In₂Te₃ (indium(III) telluride) [Imm2], lattice parameters and atomic positions from r2SCAN+rVV10
functional: evGW0
calculated bandgap: 1.23 eV
experiment: In2Te3 (F-43m): band gap = 1.04 eV (298 K, indirect)

cubic barium stannate, structure from r2SCAN relaxation
functional: QSGW with the vertex
calculated bandgap: 3.72 eV
experiment: band gap = 3.1 eV (perovskite)

rock-salt RbCl [Fm-3m], on the r2SCAN+rVV10 structure
functional: r2SCAN0
calculated bandgap: 7.39 eV
experiment: band gap = 8.2 eV (NaCl type)

Tl₂TeI₆ [P2₁/c], lattice parameters and atomic positions from r2SCAN+rVV10
functional: G0W0@r2SCAN, plus r2SCAN's shift by spin-orbit coupling
calculated bandgap: 2.23 eV
experiment: optical gap = 1.47 eV (optical)

Ga₂Ru [Fddd]
functional: revPBE+D3
calculated bandgap: 0.13 eV
experiment: optical gap = 0.85 eV (300 K, direct)

MnKCs₂F₆ [Fm-3m]
functional: r2SCAN0
calculated bandgap: 4.90 eV

Ba2ZnWO6 [Fm-3m], on the r2SCAN structure
functional: DD-r2SCANH with spin-orbit coupling
calculated bandgap: 5.20 eV

Cs₃As (cesium arsenide) [P6₃cm]
functional: BEEF-vdW
calculated bandgap: 0.00 eV